{"compound": "In₂GaAl₃N₃As₃", "space_group": "Cm", "method": "DFT (r2SCAN)", "E_f [eV atom⁻¹]": -0.4}
{"compound": "olivine LiFeAsO₄", "method": "DFT (PBEsol)", "remark": "not the ground state", "E_f [eV atom⁻¹]": -1.4}
{"compound": "Ba₂PSbS₆", "space_group": "Fm3̄m", "method": "DFT (LDA)", "E_f [eV atom⁻¹]": -1.0}
{"compound": "FeTa₂O₆", "space_group": "P4₂/mnm", "method": "PBE+U", "E_f [eV atom⁻¹]": -3.0}
{"compound": "SnSi₄Ge₅", "space_group": "Imm2", "method": "SCAN", "E_f [eV atom⁻¹]": 0.1}
{"compound": "Ba₃CaCr₄O₁₂", "space_group": "P1", "method": "PBE+U", "E_f [eV atom⁻¹]": -2.5}
{"compound": "Zn2SSe", "space_group": "P3m1", "method": "DFT (PBE)", "remark": "doubtful: it includes the strain energy of another functional's geometry", "E_f [eV atom⁻¹]": -0.7}
{"compound": "Au₃Pd", "space_group": "Pmmn", "expt.": "Au3Pd (alloy, Fm-3m): formation enthalpy -32 kJ/mol (298 K, direct reaction calorimetry)", "method": "DFT (PBEsol)", "E_f [eV atom⁻¹]": -0.1}
{"compound": "MgCd₂Se₃", "space_group": "Immm", "method": "DFT (PBEsol)", "E_f [eV atom⁻¹]": -0.7}
{"compound": "FeAu2Ni", "space_group": "P4/mmm", "method": "PET-OMat-S (machine-learned potential)", "remark": "not the ground state", "E_f [eV atom⁻¹]": 0.1}
{"compound": "SnZn₂Se₂Te", "space_group": "P3̄m1", "method": "RPBE", "remark": "doubtful: it includes the strain energy of another functional's geometry", "E_f [eV atom⁻¹]": -0.3}
{"compound": "CdSnO₂", "space_group": "P4/nmm", "method": "PBE+D3(BJ)", "E_f [eV atom⁻¹]": -1.1}
{"compound": "Hf₂SnO₆", "space_group": "P3̄m1", "method": "r2SCAN+rVV10", "remark": "doubtful: it includes the strain energy of another functional's geometry", "E_f [eV atom⁻¹]": -3.2}
{"compound": "Ba2ZrSnO6", "space_group": "Fm-3m", "method": "vdW-DF-C09", "remark": "doubtful: it includes the strain energy of another functional's geometry", "E_f [eV atom⁻¹]": -3.1}
{"compound": "Mg₂CdCaTe₄", "space_group": "Cm", "method": "SevenNet-0 (machine-learned potential)", "E_f [eV atom⁻¹]": -0.9}
{"compound": "ScAlO₃", "space_group": "Cm", "method": "DFT (LDA)", "remark": "doubtful: it includes the strain energy of another functional's geometry", "E_f [eV atom⁻¹]": -3.7}